Task: estimate the r2SCAN+rVV10 result for NaBeN (P63/mmc).
Answer: average volume per atom 10 Å3/atom

Q: What does r²SCAN give for orthorhombic indium tin iodide InSnI3 (Cmcm)?
A: The density is 5.04 g/cc, the formation energy with respect to competing phases is 9 meV/atom and the cohesive energy is 2.41 eV atom⁻¹.

Task: estimate the GGA-PBE result for alpha-Na3Hg.
Answer: density 3.57 g/cc, formation energy with respect to competing phases 15 meV/atom, cohesive energy 1.00 eV atom⁻¹ and DOS(EF) 0.41 per eV per atom
In experiments on it, the density is 3.56 g/cm³ (α, Na3As type, 307 K, X-ray density from lattice parameters).

Q: What does r²SCAN give for Be2MoN3 (P63/mmc)?
A: The density is 5.03 g/cc, the cohesive energy is 5.40 eV atom⁻¹ and the DOS(EF) is 0.31 per eV per atom.

Task: estimate the r2SCAN+rVV10 result for orthorhombic HoSBr (Pmmn).
Answer: density 5.37 g/cc and formation energy with respect to competing phases -7 meV/atom
In experiments on it, the density is 5.28 g/cm³ (FeOCl type, X-ray density).

Q: What does r²SCAN give for hexagonal potassium phosphide (P6_3/mmc)?
A: The average volume per atom is 35 Å3/atom.

Task: estimate the r²SCAN result for hexagonal SrFe2Ni3 intermetallic (P6/mmm).
Answer: formation energy per atom 0.0 eV atom⁻¹

Q: What does r²SCAN give for rhombohedral iron chromium oxide FeCrO3 (R-3)?
A: The density is 5.26 g/cc, the formation energy with respect to competing phases is 10 meV/atom and the cohesive energy is 5.39 eV atom⁻¹.
Experimentally, FeCrO3 (R-3c) has a density of 5 g/cm³.

Task: estimate the HSE result for Y3O3(BO3) (R3c).
Answer: average volume per atom 14 Å3/atom

Task: estimate the PBEsol+U+V (U and V by linear response) result for O3-sodium chromite (element: Cr).
Answer: highest PBEsol+U+V on-site magnetic moment 2.51 Bohr magnetons

Task: estimate the HSE result for K2S2O8 (P-1).
Answer: theoretical bandgap energy 6.3 eV

Task: estimate the GGA-PBE result for cubic neodymium monotelluride (Fm-3m).
Answer: average volume per atom 32 Å3/atom
When it is measured, the volume is 30.69 Å³/atom (diffraction).

Q: What does r²SCAN give for triclinic sodium copper nickel sulfide Na4CuNiS4 (P-1)?
A: The formation energy per atom is -0.9 eV atom⁻¹.

Q: What does r²SCAN give for La3FeN4H (I4/mcm)?
A: The formation energy per atom is -1.1 eV atom⁻¹.

Task: estimate the r²SCAN result for monoclinic zirconium niobium nitride Zr3Nb2N6 (C2/m).
Answer: formation energy per atom -1.6 eV atom⁻¹

Q: What does r2SCAN+U give for Fe2O3 (P3121)?
A: The density is 3.66 g/cc and the formation energy with respect to competing phases is 162 meV/atom.
Measurements on Fe2O3 (hematite, R-3c) find a density of 5.2 g/cm³ (298 K).

Task: estimate the r²SCAN result for monoclinic dinickel silicide (C2/m).
Answer: magnetic moment per atom 0.0 μ_B/atom

Q: What does HSEsol give for Be2PtS3 (P42/mmc)?
A: The theoretical minimum direct band gap is 2.62 eV, the density is 5.54 g/cc and the formation energy with respect to competing phases is 24 meV/atom.

Task: estimate the r²SCAN result for monoclinic calcium europium beryllium oxide CaEuBeO3 (C2/m).
Answer: average volume per atom 13 Å3/atom

Task: estimate the HSE result for Y2Mg6S9 (P-31m).
Answer: average volume per atom 20 Å3/atom

Q: What does r²SCAN give for Li15Gd2Cu3 (P4/mmm)?
A: The average volume per atom is 20 Å3/atom.

Task: estimate the GGA-PBE result for hexagonal tantalum iron silicide Ta3Fe2Si3 (P6_3/mcm).
Answer: formation energy per atom -0.5 eV atom⁻¹

Q: What does r²SCAN give for trigonal cobalt rhodium oxide Co2RhO6 (P-31m)?
A: The site magnetic moment (max.) is 0.89 Bohr magnetons, the spontaneous magnetization is 0.12 T, the abs(P(EF)) is 99 % and the energy gain of the FM state over the most stable alternative spin configuration is -22 meV per magnetic atom.

Q: What does r²SCAN give for hexagonal molybdenum phosphide Mo3P4 (P-6m2)?
A: The density is 6.43 g/cc, the formation energy with respect to competing phases is 12 meV/atom, the cohesive energy is 4.98 eV atom⁻¹ and the DOS(EF) is 0.27 per eV per atom.

Q: What does r2SCAN+D4 give for triclinic Cu3Si2Te2O13 (P-1)?
A: The formation energy per atom is -1.5 eV atom⁻¹.

Q: What does r²SCAN give for trigonal lithium hafnium nitride Li2HfN2 (P-3m1)?
A: The density is 7.41 g/cc and the cohesive energy is 5.18 eV atom⁻¹.

Task: estimate the r²SCAN result for trigonal HfTaW6Mo intermetallic (P-3m1).
Answer: bulk modulus B0 268 GPa

Q: What does r²SCAN give for monoclinic lead hafnium oxide PbHf2O5 (C2/m)?
A: The average volume per atom is 14 Å3/atom.

Task: estimate the GGA-PBE result for monoclinic SnS2O7 (P2_1).
Answer: average volume per atom 18 Å3/atom

Q: What does r2SCAN+U+rVV10 give for monoclinic potassium iron chloride K3Fe4Cl12 (Pm) (remark: the magnetic order is undecided)?
A: The magnetic moment per atom is 0.4 μ_B/atom.

Task: estimate the r²SCAN result for Sc3Os3BeSi2 (P-62m).
Answer: formation energy per atom -0.7 eV atom⁻¹

Q: What does GGA-PBE give for tetragonal lanthanum iridium tin silicide LaIr2SnSi (P4/nmm)?
A: The density is 11.02 g/cc, the formation energy with respect to competing phases is 100 meV/atom, the cohesive energy is 6.07 eV atom⁻¹ and the DOS(EF) is 0.69 per eV per atom.